First-principles data

[PET-OMat-S (machine-learned potential)] monoclinic PdNi₂ intermetallic (space group C2/c), (010) plane strained biaxially by +1.6%: volume per atom = 12.6 A^3/atom
[r²SCAN] trigonal ZrNb₃Si₂C₆ (space group P3m1): mean density of states in a window of roughly ±0.4 eV centred on EF = 0.257 states/eV per atom
[PBEsol] cubic MnFeNi₆ intermetallic (space group Fm3̄m): net spin moment = 1.22 μB per atom
[PBEsol] W8CoNiSi2 (space group P422): a-axis length = 5.906 Å, unit cell dimension c = 4.834 Å, calculated density = 16.20 g/cm3, mean nearest-neighbour distance = 2.480 Å, distance from cobalt to the closest atom in its first coordination shell = 2.417 Å, longest Co bond length in the first coordination shell = 2.511 Å
[PBE] monoclinic copper cadmium zinc oxide (CuCdZn₂O₄) (space group Pm): calculated density = 5.806 g/cm3, mean nearest-neighbour distance = 2.016 Å, a-axis length = 5.477 Å, unit-cell edge length b = 3.398 Å, unit cell dimension c = 5.710 Å, lattice angle β of the conventional cell = 93.89 degrees
[LAK] trigonal ordered Sn₀.₂₅Si₀.₂₅Ge₀.₅ (space group P3m1) (remark: doubtful: it includes the strain energy of another functional's geometry): formation energy per atom = 0.13 eV per atom
[PBE+D3(BJ)] orthorhombic gold aluminum selenide (AuAlSe₂) (space group Pmn2₁): volume per atom = 23.3 A^3/atom
[PBEsol] tetragonal In₂NAs (space group P4̄m2): Fermi velocity averaged over the Fermi surface = 2.732 10⁵ m/s, G_Hill = 26.18 GPa, E_Hill = 71.06 GPa, elastic constant C11 = 117.7 GPa, elastic constant C12 = 64.12 GPa, elastic constant C13 = 69.86 GPa
[revPBE+SOC] TaS2, sheet, +1.5% biaxial strain in its plane: mean density of states in a window of roughly ±0.2 eV centred on EF = 0.532 states/eV per atom
[GW (G0W0 from PBE)] tetragonal lead(II) titanate: calculated E_gap = 3.37 eV
[PBEsol] rhombohedral ordered SnTe₁.₅S₀.₅ (space group R3̄m): mean density of states in a window of roughly ±0.4 eV centred on EF = 0.516 states/eV per atom
[r²SCAN] Bi2TiAlO6 (space group P4/mmm): calculated density = 8.513 g/cm3, mean nearest-neighbour distance = 2.072 Å, a-axis length = 5.437 Å, unit cell dimension c = 3.886 Å, mean distance d_avg of the 12 nearest atoms from the Bi site = 2.728 Å
[r²SCAN] LiV2O4 (space group P2/m): net spin moment = 0.43 μB per atom
[SevenNet-l3i5 (machine-learned potential)] tetragonal yttrium scandium aluminum oxide (Y₂ScAlO₆) (space group P4/mmm): formation energy per atom = -3.10 eV per atom
[HSE06] Cs2AgInCl6 double perovskite (space group Fm-3m): calculated E_gap = 2.42 eV
[PBE] tetragonal zinc aluminum selenide (space group I4̄), uniaxial [001] strain of -1%: ⟨ε⊥⟩ = 0.361 %
[PBE] monoclinic hafnium ruthenium iridium oxide (HfRu₂IrO₈) (space group P2/m) (remark: doubtful: it includes the strain energy of another functional's geometry): formation energy per atom = -1.50 eV per atom
[GW (G0W0 from PBE)] trigonal magnesium zinc oxide (MgZn₂O₃) (space group P3̄m1), (0001) plane strained biaxially by +4.5%: calculated smallest direct gap = 3.004 eV; vs lab value: MgZn2O3 (alloy, P63mc): band gap = 3.99 eV (film, optical transmission)
[LDA] tetragonal ordered Cd₀.₂Mg₀.₈O (space group I4̄m2), (001) plane strained biaxially by -2.4%: average electron effective mass = 0.34 mₑ
[PBE] 4H-germanium, (0001) plane strained biaxially by -2.4%: E_strain = 13.49 meV/atom, mean in-plane normal stress in the tension-positive convention = -3.978 GPa
[PBEsol] rhombohedral Ga₄SbP₄As (space group R3m), same cell size and shape as Ga₄AlP₄As: mean density of states in a window of roughly ±0.2 eV centred on EF = 0.310 states/eV per atom
[r²SCAN] TaGeSi (space group Cm): calculated E_gap = 0.00 eV; vs lab value: TaGeSi (phase not stated): band gap = 0 eV (metallic, no gap)
[PBEsol] rhombohedral tungsten molybdenum nitride (W₂MoN₃) (space group R32), R32 ordering, 42% unlike pairs: formation energy per atom = -0.38 eV per atom
[rSCAN] tetragonal vanadium tungsten oxide (VWO₅) (space group I4mm): calculated E_gap = 0.00 eV